Calculations on CoCsO2 in P4/nmm, No. 129 with HISS (remark: not the ground state) yield a volume of 17.7 Å³ per atom.
Calculations on SrCu2Te2 in I4/mmm with hybrid DFT (HSE06) yield a volume of 24.7 Å³ per atom.
Calculations on Zn3CdS3Se in R3m, No. 160 with DFT (r2SCAN) yield a volume of 21.7 Å³ per atom.
With DFT (LDA), we obtain for WTa2SiC4 in P3m1, No. 156 a volume of 12.5 Å³ per atom.
Calculations on TiScMg in P4/nmm, No. 129 with hybrid DFT (HSE06) yield a volume of 21.2 Å³ per atom.
Calculations on CaKP in P-62m, No. 189 with optB88-vdW yield a volume of 27.7 Å³ per atom.
With SG4, we obtain for HfZr3CN3 in I4mm, No. 107 a volume of 11.9 Å³ per atom.
With DFT (LDA), we obtain for fluorite CeO2 a volume of 12.9 Å³ per atom. Measurements on it find a volume of 13.18 Å³/atom (298 K, diffraction).
With rVV10, we obtain for AsSeCl in C2/m, No. 12 a volume of 25.3 Å³ per atom.
With r2SCAN+D3(BJ), we obtain for Ta4Ti4Se3S in I4mm, No. 107 a volume of 17.8 Å³ per atom.
With PET-MAD-S 1.6 (machine-learned potential), we obtain for Al2CaS4 in I422, No. 97 a volume of 22.0 Å³ per atom.
Calculations on ZnSiAsSb in Cc, No. 9 with PET-MAD-S 1.6 (machine-learned potential) yield a volume of 24.4 Å³ per atom.
With rVV10, we obtain for ordered Al0.75Ga0.25Se2 in P1, No. 1 a volume of 26.5 Å³ per atom.
Calculations on ZnPd2Sc in P4/mmm, No. 123 with DFT (LDA) yield a volume of 14.9 Å³ per atom.
Calculations on Pb3SiGe4 in Amm2, No. 38 with PET-MAD-S 1.6 (machine-learned potential) yield a volume of 29.2 Å³ per atom.
With PET-OMat-S (machine-learned potential), we obtain for HfTi2C3 in Immm, No. 71 a volume of 11.0 Å³ per atom.
Calculations on MgZr2Rh in P4mm (+0.5% uniaxial strain along [110]) with DFT (PBEsol) yield a volume of 19.2 Å³ per atom.
Calculations on CaLa3Cd4Si4 in C2/m with DFT (PBEsol) yield a volume of 23.8 Å³ per atom.
With DFT (PBEsol), we obtain for RaZrO3 in Pm-3m a volume of 15.0 Å³ per atom.
With hybrid DFT (HSE06), we obtain for CdPt4Ba in F-43m, No. 216 a volume of 19.5 Å³ per atom.
With DFT (PBEsol), we obtain for SiSnGe2O8 in Imm2 a volume of 9.7 Å³ per atom.
Calculations on ordered Mg0.5Zn0.5O in P63mc, No. 186 (pressure: 3 GPa) with PET-MAD-S 1.6 (machine-learned potential) yield a volume of 11.6 Å³ per atom.
Calculations on Pd2La2GeAs in P-6m2, No. 187 with AM05 yield a volume of 22.1 Å³ per atom.
Calculations on Sc2Te3 in R-3c, No. 167 with DFT (PBEsol) yield a volume of 29.2 Å³ per atom. Experimentally, Sc2Te3 (Fddd) has a volume of 29.41 Å³/atom (298 K, diffraction).
Calculations on ZrNbGe2Sb2 in P4mm with r2SCAN+SOC yield a volume of 20.1 Å³ per atom.
Calculations on LaHfNbO6 in P-31c (+0.5% biaxial strain in the (0001) plane) with r2SCAN-L yield a volume of 14.3 Å³ per atom.
With SevenNet-0 (machine-learned potential), we obtain for Tl2SiSe3 in P-1, No. 2 (-2.4% (001) biaxial strain) a volume of 31.8 Å³ per atom.
Calculations on zinc-blende AlP (-1.5% (111) biaxial strain) with PET-OMAD-S (machine-learned potential) yield a volume of 20.0 Å³ per atom.
With SevenNet-l3i5 (machine-learned potential), we obtain for Cd4HgSeTe4 in R3m, No. 160 a volume of 35.2 Å³ per atom.
With BEEF-vdW, we obtain for As4Se3 in R-3m a volume of 24.7 Å³ per atom.
With hybrid DFT (HSE06), we obtain for HgNa3F6 in R3, No. 146 (pressure: 8 GPa) a volume of 12.7 Å³ per atom.
Calculations on AlBN2 in Pmc21 (-3.6% biaxial strain in the (100) plane) with optPBE-vdW yield a volume of 7.8 Å³ per atom.